First-principles data

Formula; Symmetry; Case; Functional; Remark; Result; experiment
tetragonal LiPt₂Y; I4/mmm; in the YPt₂Cu lattice; BEEF-vdW; -; "density of states N(E) averaged over approximately EF ± 0.2 eV 0.511 states/eV per atom; Fermi-surface average of vF 5.454 10⁵ m/s"; -
monoclinic GaInZnGeN₄; Pm; -; HSE; -; calculated VBM–CBM gap 1.2 eV; -
rock-salt tantalum monocarbide; -; -; optB88-vdW; -; cell volume per atom 11 Å3/atom; volume = 11.04 Å³/atom (diffraction)
tetragonal ordered MgS₀.₅Se₀.₂₅Te₀.₂₅; P4mm; -; PET-MAD-S 1.6 (machine-learned potential); without LO-TO splitting; maximum zone-center phonon frequency (no LO-TO splitting) 333 cm^-1; -
orthorhombic CdCu₂SiS₂Te₂; Fmm2; -; GGA-PBEsol; -; CBM effective mass 0.14 m_e; -
SrNbNO2; P4mm; -; HSE; -; calculated VBM–CBM gap 2.9 eV; SrNbNO2 (alloy, I4/mcm): band gap = 1.9 eV (optical absorption edge)
rhombohedral Au₃Li₂NaC₆; R32; -; MS2; -; cell volume per atom 17 Å3/atom; -
tetragonal AlAg₂Cu₂; I4/mmm; -; HSE; -; density of states N(E) averaged over approximately EF ± 0.2 eV 0.215 states/eV per atom; -
tetragonal GaBAs₂; P-4m2; under 12 GPa; r²SCAN; -; "lattice parameter along the a axis 3.535 Å; c lattice constant 5.210 Å; ρ 5.875 g/cm^3; mean nearest-neighbour (NN) spacing 2.144 Å; shortest B–neighbor distance in the first coordination shell 2.086 Å; first-shell B bond distance (max.) 2.086 Å"; -
tetragonal PtCs₂H₄; I4/mmm; -; HSE; -; ΔHf -0.5 eV/atom; -
monoclinic WTa₅; C2/m; -; PET-MAD-S 1.6 (machine-learned potential); -; cell volume per atom 18 Å3/atom; -
cubic Ba₄LiB₃N₆; Im-3m; -; GGA-PBEsol; -; cell volume per atom 17 Å3/atom; -